First-principles data

Calculations on TiMn2P2 (space group I4/mmm) with optPBE-vdW yield a density of states within about 0.2 eV of the Fermi level of 0.937 states/eV per atom.

Calculations on BaScGeF (space group P4/nmm) with r²SCAN yield a theoretical smallest direct gap of 0.936 eV.

With GGA-PBEsol, we obtain for YNiS3 (space group Pnma) (-3% (001) biaxial strain, out-of-plane dimension fixed) a mean distance to the nearest neighbour of 2.337 Å, a shortest distance from Ni to its first shell of neighbours of 2.249 Å and a longest distance from Ni to its first shell of neighbours of 2.298 Å.

Calculations on MoCl4 (space group C2/m) with r2SCAN+rVV10 yield a volume of 22.7 Å³ per atom.

With vdW-DF2, we obtain for SrScPt2Ga2 (space group P-3m1) a density of states within about 0.2 eV of the Fermi level of 0.631 states/eV per atom, a shear modulus (Hill average) of 20.71 GPa, a Young's modulus (Hill average) of 56.50 GPa, an elastic constant C11 of 123.8 GPa, an elastic constant C12 of 84.39 GPa and an elastic constant C13 of 41.07 GPa.

Calculations on Sc2AsBi (space group P4/mmm) with MACE-MPA-0 (machine-learned potential) yield an elastic constant C44 of 34.79 GPa, a Poisson's ratio (Hill average) of 0.244, a longitudinal speed of sound in a polycrystal of 4.450 km/s, a transverse speed of sound in a polycrystal of 2.591 km/s and an elastic Debye temperature of 296.2 K.

With EAM (force field), we obtain for Fe5Al6 (space group Immm) (+1% isotropic strain within the (010) plane) a volume of 14.7 Å³ per atom.

With GGA-PBEsol, we obtain for Ga6In2N (space group Fm-3m) a formation energy of 0.17 eV per atom.

Calculations on MgO4 (space group P2/m) with r²SCAN yield a volume of 11.2 Å³ per atom.

Calculations on chalcopyrite CdGeAs2 (-2.4% isotropic strain within the (100) plane) with r²SCAN yield a theoretical band gap of 0.15 eV. In the lab, unstrained CdGeAs2 (chalcopyrite, I-42d) shows a band gap of 0.53 eV (298 K).

With GGA-PBEsol, we obtain for Co2Nb3Ge4 (space group C2/m) a net magnetic moment of 0.10 μB per atom.

Calculations on C7H3F2N (space group P21/m) with PET-OMAD-S+D3(BJ) (machine-learned potential) yield a volume of 11.3 Å³ per atom. Experimentally, it has a volume of 11.80 Å³/atom (172 K, diffraction).

Calculations on Ta4Pt3 (space group P6/mmm) with r²SCAN yield a density of 18.50 g/cm³, a mean distance to the nearest neighbour of 2.645 Å, a lattice constant a of 5.179 Å, a lattice constant c of 5.057 Å and a mean distance from the Pt site to its 12 nearest neighbours of 2.810 Å.

With SCAN, we obtain for InAl4P4Sb (space group R3m) a hole mass (harmonic mean over directions) of 0.280 m_e.

Calculations on half-Heusler TiPtGe (+2.4% (110) biaxial strain, out-of-plane dimension fixed) with HSE yield a theoretical band gap of 1.45 eV.

With PET-OMat-S (machine-learned potential), we obtain for Ag2Sn5 (space group C2/m) (remark: doubtful; without LO-TO splitting) a highest zone-center phonon frequency of 127 cm⁻¹.

With GGA-PBEsol, we obtain for MgCo2Pb (space group P4/mmm) (on the lattice of MgCo2Sn) a net magnetic moment of 0.00 μB per atom.

Calculations on CoPtNi2Si5 (space group P3m1) with r²SCAN yield a formation energy of -0.36 eV per atom.

Calculations on Na6CdSn2 (space group C2/m) (-3% isotropic strain within the (100) plane) with AM05 yield a density of states within about 0.2 eV of the Fermi level of 0.177 states/eV per atom.

With r²SCAN, we obtain for AlGa4NP4 (space group R3m) (-1.5% isotropic strain within the (0001) plane) an energy relative to the unstrained cell of 5.838 meV/atom and a mean in-plane stress, positive in tension of -3.502 GPa.

With GGA-PBEsol, we obtain for InGaAlSb3 (space group Cm) (uniaxial strain ε = -1.5% along [001]) a lowest optical phonon at the zone centre (negative if imaginary) of 44.58 cm⁻¹.

With PET-MAD-S 1.6 (machine-learned potential), we obtain for BeHgSn2As4 (space group I-4) a lowest optical phonon at the zone centre (negative if imaginary) of 53.39 cm⁻¹.

With HSE, we obtain for MgYCu2 (space group P63/mmc) a theoretical band gap of 0.00 eV.

With rev-vdW-DF2, we obtain for MoPtSe3Te (space group Cm) a density of states within about 0.2 eV of the Fermi level of 0.688 states/eV per atom.